Simulation summary

Q: What does PET-OMat-S (machine-learned potential) give for Fe2 S3 [P3̄1c, no. 163]?
A: The energy relative to the C2/m phase is -99.71 meV per atom.

Task: estimate the DFT-HSE06 result for Hf1 N4 Ta2 Zr1 [R3m, no. 160].
Answer: N(E) within ~0.2 eV of EF 0.312 states/eV per atom

Task: estimate the HSEsol result for Al3 In5 P4 Sb4 [R3m, no. 160] (+0.8% biaxial strain parallel to (0001)).
Answer: computed band gap 0.23 eV

Q: What does DFT-r2SCAN give for Bi1 Cu1 In2 Se2 [I4̄m2, no. 119]?
A: The formation energy from the elements is -0.32 eV/atom.

Q: What does PET-OMat-S (machine-learned potential) give for Ba2 Bi2 Sn1 [Cmc2₁, no. 36]?
A: The wavenumber of the lowest-lying optical phonon at the Brillouin zone centre (negative if imaginary) is 27.77 1/cm.

Q: What does vdW-DF2 give for Ge1 O8 P2 Sr1 [C2/m, no. 12] (+2.4% biaxial strain parallel to (001))?
A: The computed band gap is 3.01 eV.

Task: estimate the HLE16 result for Mg2 Pb5 S5 Se2 [Cm, no. 8] (uniaxial strain ε = -3% along [010]).
Answer: electron effective mass 0.38 mₑ

Q: What does RS-DDH give for wurtzite InP [P63mc] (-2.4% biaxial strain in the (10-10) plane)?
A: The computed minimum direct band gap is 1.351 eV.
As measured, InP (P63mc) has a band gap of 1.42 eV (nanostructure, 300 K, photoluminescence).

Task: estimate the DFT-r2SCAN result for Cu5Ge [R32] (+0.75% uniaxial strain along [11-20]).
Answer: avg. transverse strain εT -0.269 %

Q: What does DFT-HSE06 give for Nb2 Pt2 Se5 Te3 [Pm, no. 6]?
A: The computed band gap is 0.00 eV.

Task: estimate the DFT-PBEsol result for ordered CdSe₀.₁₂₅Te₀.₈₇₅ [Pmm2, no. 25].
Answer: directional harmonic mean hole mass ⟨1/mh*⟩⁻¹ 0.136 mₑ

Q: What does DFT-r2SCAN give for Cr8Al [I4/mmm] (-0.5% uniaxial strain along [001])?
A: The computed band gap is 0.00 eV.

Task: estimate the r2SCAN+D3(BJ) result for C₁₄H₄S₁₂ [P1̄, no. 2] (under 4 GPa pressure).
Answer: mean atomic volume 12.8 Å3/atom
As measured, C14H4S12 (P-1) at ambient pressure has a volume of 15.67 Å³/atom (292 K, diffraction).

Task: estimate the GW (G₀W₀@r2SCAN) result for Br6 In2 Rb1 Y1 [R3, no. 146] (in the RbYIn₂Cl₆ lattice).
Answer: computed minimum direct band gap 4.907 eV

Q: What does DFT-r2SCAN give for Ba1 Er1 O8 P2 [P3̄m1, no. 164]?
A: The mean atomic volume is 15.8 Å3/atom.

Q: What does DFT-HSE06 give for Cu1 Ir3 Si4 Zr2 [P4̄m2, no. 115] (+3% biaxial strain parallel to (001), zero out-of-plane strain)?
A: The N(E) within ~0.2 eV of EF is 0.400 states/eV per atom, the E_strained − E_unstrained is 32.94 meV per atom and the mean in-plane stress σ∥ (positive = tensile) is 10.42 GPa.